Calculated properties

Compound, Symmetry, Case, Functional, Remark, Result, measured
Ni3In2Sb2, C2/m, "(001) surface, 14.9 Å film", LDA, -, work function Φ 4.13 eV, -
GeBi2Te4, -, "Sb substituting for Te (3-fold site) in a sheet, 1 in 16", LDA, doubtful: it includes the strain energy of another functional's geometry, substitution energy E_sub 1.12 eV, -
indium phosphide InP, -, -, SevenNet-0+D3(BJ) (machine-learned potential), -, E_form -0.17 eV per atom, "formation enthalpy = -75 kJ/mol, or -0.39 eV/atom (298 K, thermochemical tables)"
CoNiGeSi, P2₁/m, "(001) surface plane, d_slab = 17.6 Å", PBEsol, -, work function Φ 4.49 eV, -